{"formula": "Al1 N3 Sc1 Y1", "sg": "P3m1, no. 156", "case": "(11-20) facet, 4.8 Å thick film", "xc": "HSE06 hybrid DFT", "CBM depth below vacuum [eV]": 2.4}
{"formula": "Se3 Te1 W2", "sg": "Pmc21, no. 26", "case": "2D sheet, 2-layer", "xc": "DFT-LDA", "remark": "doubtful", "CBM depth below vacuum [eV]": 4.4}
{"formula": "Al1 N2 Sc1", "sg": "P-6m2, no. 187", "case": "(11-20) facet, 3.5 Å thick film", "xc": "HSE06 hybrid DFT", "CBM depth below vacuum [eV]": 2.1}
{"formula": "Pb1 Se1 Sn1 Te1", "sg": "R3m, no. 160", "case": "(11-20) facet, 6.7 Å thick film", "xc": "DFT-LDA", "CBM depth below vacuum [eV]": 4.2}
{"formula": "O4 Pb3 Sn1", "sg": "Pm, no. 6", "case": "2D sheet, 2-layer", "xc": "LAK", "remark": "doubtful", "CBM depth below vacuum [eV]": 3.3}
{"formula": "boron monophosphide", "case": "(110) surface slab, ca. 10 Å thick", "xc": "LAK", "CBM depth below vacuum [eV]": 4.9}
{"formula": "Cd4 Cs1 P3", "sg": "R-3m, no. 166", "case": "(11-20) facet, 8.7 Å thick film", "xc": "r²SCAN+D3(BJ)-ATM", "CBM depth below vacuum [eV]": 3.3}
{"formula": "PtS", "sg": "P42/mmc", "case": "(101) surface, 15.1 Å film", "xc": "GGA-PBEsol", "CBM depth below vacuum [eV]": 5.0}
{"formula": "S4 Se3 Te1 Zr4", "case": "2D sheet", "xc": "GGA-PBEsol", "CBM depth below vacuum [eV]": 5.2}
{"formula": "Bi1 Sb1 Se3", "sg": "R3m, no. 160", "case": "2D sheet, 1-layer", "xc": "rev-vdW-DF2", "CBM depth below vacuum [eV]": 5.2}
{"formula": "Bi1 Sb1 Se1 Te2", "case": "2D sheet", "xc": "GGA-PBE", "remark": "doubtful", "CBM depth below vacuum [eV]": 4.6}
{"formula": "Ge1 Sb4 Se8 Sn1", "sg": "Cm, no. 8", "case": "2D sheet, 1-layer", "xc": "HSE06@PBE", "remark": "doubtful: the step to a band edge, which was taken from another method's bands, may not hold here", "CBM depth below vacuum [eV]": 4.7}
{"formula": "YAlO3", "sg": "R-3c", "case": "(11-20) surface, 10.6 Å film", "xc": "HSE06@PBE", "CBM depth below vacuum [eV]": 2.1}
{"formula": "gallium monoselenide", "case": "Te-for-Se substitution (Te_Se) in a sheet, site fraction 1/18", "xc": "GGA-PBEsol", "remark": "doubtful", "CBM depth below vacuum [eV]": 3.8}
{"formula": "nickel thiogallate", "sg": "P-3m1, no. 164", "case": "2D sheet, 1-layer", "xc": "r2SCAN meta-GGA", "remark": "not the ground state", "CBM depth below vacuum [eV]": 3.7}
{"formula": "β-InSe", "sg": "P63/mmc", "case": "sheet, 2 layers", "xc": "HSE06@PBE", "CBM depth below vacuum [eV]": 4.4, "observed": "InSe (layered, R3m): electron affinity = 4.45 eV (few layers)"}
{"formula": "Al4 As2 P1 Sb1", "sg": "R3m, no. 160", "case": "(11-20) facet, 4.1 Å thick film", "xc": "GGA-PBE", "CBM depth below vacuum [eV]": 3.7}
{"formula": "niningerite (magnesium monosulfide)", "case": "(001) facet, 15.5 Å thick film", "xc": "r2SCAN meta-GGA", "CBM depth below vacuum [eV]": 2.3}
{"formula": "Pb3 Se2 Sn1 Te2", "sg": "C2/m, no. 12", "case": "(100) facet, 7.2 Å thick film", "xc": "GGA-PBEsol", "CBM depth below vacuum [eV]": 3.9}
{"formula": "orthorhombic germanium(II) selenide", "case": "2D sheet, 3-layer", "xc": "r2SCAN meta-GGA", "CBM depth below vacuum [eV]": 3.6, "observed": "GeSe (Pnma): electron affinity = 4.27 eV (ionisation energy less the band gap)"}
{"formula": "4H-stannic sulfide", "case": "2D sheet, 2-layer", "xc": "HSEsol", "CBM depth below vacuum [eV]": 5.1, "observed": "SnS2 (P-3m1): electron affinity = 4.16 eV (single crystal, 300 K, slight surface contamination, possible band bending, XPS and IPES)"}
{"formula": "strontium hydride bromide", "sg": "P4/nmm, no. 129", "case": "(100) facet, 10.5 Å thick film", "xc": "r2SCAN meta-GGA", "CBM depth below vacuum [eV]": 1.2}
{"formula": "S3 Se1 Sn2", "case": "2D sheet", "xc": "GGA-PBEsol", "CBM depth below vacuum [eV]": 5.3}
{"formula": "TiSSe", "sg": "R3m", "case": "sheet, 1 layer", "xc": "PBE+D3(BJ)", "CBM depth below vacuum [eV]": 5.7}
{"formula": "stishovite (SiO2)", "sg": "P42/mnm", "case": "(100) surface, 10.5 Å film", "xc": "HSEsol", "CBM depth below vacuum [eV]": 3.4, "observed": "SiO2 (amorphous): electron affinity = 0.9 eV (298 K)"}
{"formula": "hafnium titanate", "sg": "C2/m, no. 12", "case": "(001) facet, 14.4 Å thick film", "xc": "r2SCAN meta-GGA", "CBM depth below vacuum [eV]": 3.4}
{"formula": "Hf2 S3 Se3 Zr1", "case": "2D sheet", "xc": "HSE06@PBE", "CBM depth below vacuum [eV]": 4.7}
{"formula": "HfGeO4", "sg": "Cmmm", "case": "(100) surface, 13.1 Å film", "xc": "r2SCAN meta-GGA", "CBM depth below vacuum [eV]": 6.8}
{"formula": "Cu3 K1 S2", "sg": "C2/m, no. 12", "case": "(100) facet, 13.2 Å thick film", "xc": "GGA-PBEsol", "CBM depth below vacuum [eV]": 3.2}
{"formula": "high-temperature clinoenstatite (magnesium metasilicate)", "case": "(001) facet, 7.4 Å thick film", "xc": "HSE06@PBE", "CBM depth below vacuum [eV]": 2.3}
{"formula": "β-tritin tetranitride", "case": "(0001) facet, 8.6 Å thick film", "xc": "GGA-PBEsol", "CBM depth below vacuum [eV]": 5.7}
{"formula": "Sb2 Se1 Te2", "case": "2D sheet", "xc": "HSE06 hybrid DFT", "remark": "doubtful", "CBM depth below vacuum [eV]": 4.5}